Formula & Symmetry & Case & measured & Functional & Remark & Maximum zone-center phonon frequency (no LO-TO splitting) [cm-1] \\
\hline
ScPb$_2$TaO$_6$ & Pmm2 & (001) in-plane biaxial strain of -0.5% & unstrained ScPb2TaO6 (Fm-3m): highest zone-centre phonon 823 cm⁻¹ (single crystal, Raman scattering) & PBEsol & without LO-TO splitting & 753 \\
PdSeS & P2$_1$/c & - & - & rVV10 & without LO-TO splitting & 400 \\
InAlS$_3$ & P6$_3$/mmc & - & - & PBEsol & without LO-TO splitting & 448 \\
AlN & - & (0001) in-plane biaxial strain of -0.8% & AlN (F-43m): highest zone-centre phonon 646 cm⁻¹ (film, infrared spectroscopic ellipsometry) & MEAM (force field) & without LO-TO splitting & 819 \\
Cu2InAlSe4 & P-3m1 & - & - & PBE & without LO-TO splitting & 336 \\
ZnGeN$_2$ & P3m1 & +2.4% [11-20] uniaxial strain & unstrained ZnGeN2 (Pna21): highest zone-centre phonon 785.9 cm⁻¹ (single crystal, polarized micro-Raman) & PBE & without LO-TO splitting & 736 \\
HfS$_2$ & - & two-dimensional (2D) nanosheet & - & PET-MAD-S 1.6 (machine-learned potential) & without LO-TO splitting & 316 \\
quartz (SiO$_2$) & P3$_2$21 & ε$_{biax}$ = -4.5% in the (0001) plane, all other strains zero & unstrained SiO2 (P3221): highest zone-centre phonon 1157 cm⁻¹ (1.5 K, infrared reflectivity fit) & PBEsol & without LO-TO splitting & 1129 \\